We ran PBE on Ge_Al in Al2FeB6 (No. 166) (with 12.5% germanium) and found that its DOS within ~0.4 eV of E_F is 0.217 states/eV per atom, its spin polarization around the Fermi energy is 26.81 %, its total spin moment per cell is 6.951 μB and its largest atomic spin magnetic moment is 1.664 μB.

We ran r2SCAN+rVV10 on a two-dimensional (2D) nanosheet of alpha-hafnium nitride bromide (3-layer slab) and found that its electron affinity is 3.87 eV.

We ran r2SCAN on P_S in a sheet of Nb2CS2 (with 25% phosphorus) (remark: doubtful) and found that its WF is 6.07 eV.

When the (110) surface of ScNbGa2 (P4/mmm) (4.1 Å film) is calculated with PW91 (remark: doubtful: it includes the strain energy of another functional's geometry), the surface formation energy is 1.11 J/m².

We ran HSE06@PBE on GeSe2 (I-42d) and found that its calculated lowest direct band-gap energy E_dir is 2.485 eV. As measured, GeSe2 (P21/c) has a band gap of 2.74 eV (at an unstated temperature).

We ran PBEsol on ZnHgCdTe3 (No. 44) and found that its compression modulus is 44 GPa.

When neutral Va_Zr in zirconium(IV) oxide (ZrO2) (No. 137) (-1.2% biaxial strain in the (001) plane, 24-atom supercell) is calculated with PBEsol, the mean radial shift ⟨Δr⟩ of the defect's first neighbours (negative if inward) is 0.048 Å and the displacement d_max of the most displaced host atom is 0.275 Å.

We ran PBEsol on the AlGaO3(11-20) surface (No. 161) (4.9 Å slab) and found that its electron affinity is 4.78 eV.

When ordered Ta0.5Nb0.5C (No. 187) is calculated with PBEsol, the length of lattice vector a is 3.088 Å, the c lattice constant is 5.308 Å, the ρ is 11.29 g/cm^3, the average nearest-neighbor distance is 2.221 Å and the average nearest-neighbor distance around C (CN = 6) is 2.222 Å.

When the (110) surface of AgPbSn (Fmmm) (4.9 Å film) is calculated with PBEsol, the average nearest-neighbor distance is 2.879 Å, the distance between the top and bottom atomic planes of the slab is 3.459 Å and the smallest interatomic separation is 2.837 Å.

We ran PBE on disodium selenate (Na2SeO4) (No. 70) and found that its cell volume per atom is 14.8 Å³ per atom. As measured, it has a volume of 13.94 Å³/atom (diffraction).

When a neutral O vacancy (site 1 of 2) in In2GaAlO6 (R3) (40-atom cell, from the pure elements) is calculated with MACE-MPA-0 (machine-learned potential), the formation energy E_f is 5.03 eV.

When the Hg3STe2(11-20) surface (No. 156) (8.9 Å slab) is calculated with HSE06+D3(BJ) (remark: doubtful: the cells may differ in a second way, such as a distortion that only some of them made, so their differences needn't come from the stated change), the electron affinity is 4.16 eV.

When neutral Va_Ge (site 3 of 6) in ordered Sn0.25Ge0.75 (No. 156) (32-atom simulation cell, Sn-rich chemical potentials) is calculated with PET-OMat-S (machine-learned potential), the formation energy E_f is 1.28 eV.

We ran PBEsol on neutral Va_Ti in geikielite (magnesium titanium trioxide) (40-atom simulation cell) and found that its total spin moment per cell is 4.001 μB and its largest atomic spin magnetic moment is 0.574 μB.

When the B11 CuTi(001) surface (5.8 Å slab) is calculated with r2SCAN, the average nearest-neighbor distance is 2.567 Å, the distance between the top and bottom atomic planes of the slab is 4.054 Å and the smallest interatomic separation is 2.531 Å.

We ran optB88-vdW on Al_Sn (site 2 of 2) in Sn2SiGe3 (No. 156) (substituted fraction x = 1/8) (remark: doubtful: it includes the strain energy of another functional's geometry) and found that its substitutional energy is -0.28 eV.

When Al6WNb (No. 123) is calculated with LDA, the DOS within ~0.4 eV of E_F is 0.437 states/eV per atom.

When CoLiF4 (No. 14) is calculated with HSE06 (remark: not the ground state), the net spin moment is 0.33 μB/atom.

When Si3CSn2 (No. 156) is calculated with r2SCAN, the length of lattice vector a is 3.877 Å and the c lattice constant is 9.647 Å.

We ran r2SCAN+D3(BJ)-ATM on neutral Va_O (next to 5 Mg and 1 Zn) in Zn2Mg5O7 (No. 12) (56-atom simulation cell) and found that its calculated widest band gap in the vicinity of the Fermi level is 2.762 eV and its calculated ε(lowest unoccupied) − ε(highest occupied) is 2.762 eV.

When thortveitite-type manganese(II) pyrovanadate is calculated with HSE03, the largest atomic spin magnetic moment is 4.484 μB. Experiment gives Mn2V2O7 (alpha, triclinic, P-1) an ordered moment of 5.19 μB (single crystal, for Mn, 4 K, single-crystal neutron diffraction refinement).

When the GaBP2(11-20) surface (No. 160) (3.5 Å slab) is calculated with optB88-vdW (remark: doubtful: it includes the strain energy of another functional's geometry), the surface formation energy is 0.71 J/m².

When ordered Sn0.2Si0.8C (No. 160) is calculated with PBE, the length of lattice vector a is 3.194 Å and the c lattice constant is 39.42 Å.

We ran LDA on TiZrMgO5 (No. 38) and found that its calculated widest band gap in the vicinity of the Fermi level is 2.974 eV and its calculated ε(lowest unoccupied) − ε(highest occupied) is 2.974 eV.

We ran PW91 on ordered In0.5Ga0.5AlSb0.5As2.5 (No. 8) (remark: doubtful: it includes the strain energy of another functional's geometry) and found that its In2GaAl2As5–Sb2GaAl2As5 mixing energy (Cm endmembers as reference) is 25.23 meV atom⁻¹.

When BeZrSi (No. 194) is calculated with LDA (remark: doubtful: it includes the strain energy of another functional's geometry), the E_form is -0.81 eV per atom.

When the (100) surface of α-cristobalite SiO2 (P41212) (7.5 Å film) is calculated with SevenNet-0 (machine-learned potential), the surface formation energy is 0.53 J/m². As measured, SiO2 (phase not stated) has a mean surface energy of 0.307 J/m² (silica).

When the LiRbS(100) surface (No. 129) (10.9 Å slab) is calculated with HSE06@PBE, the calculated lowest direct band-gap energy E_dir is 3.222 eV.

When ordered In0.5Ga0.5S (No. 164) is calculated with PBE+D3(BJ), the calculated lowest direct band-gap energy E_dir is 0.943 eV.

We ran PBEsol on Cd5S4Se (Imm2) and found that its E_form is -0.62 eV per atom.

When the Zr2HfN3(010) surface (No. 71) (6.8 Å slab) is calculated with PBEsol, the WF is 2.25 eV.